Task: estimate the HLE17 result for YAP (yttrium monoaluminate) (+0.5% biaxial strain in the (001) plane).
Answer: theoretical minimum direct band gap 6.367 eV

Q: What does BLYP give for NaBiPb2O6 (P4mm)?
A: The theoretical minimum direct band gap is 0.382 eV.

Task: estimate the rVV10 result for CCl2F3I (Cmce) (+2.4% uniaxial strain along [001], other dimensions held).
Answer: theoretical minimum direct band gap 1.756 eV

Task: estimate the HSE06@PBE result for chalcopyrite magnesium silicon nitride (I-42d) (+2.4% biaxial strain in the (001) plane).
Answer: theoretical minimum direct band gap 4.973 eV
Experimentally, MgSiN2 (Pna21) has a smallest direct gap of 6.35 eV (film, optical transmittance).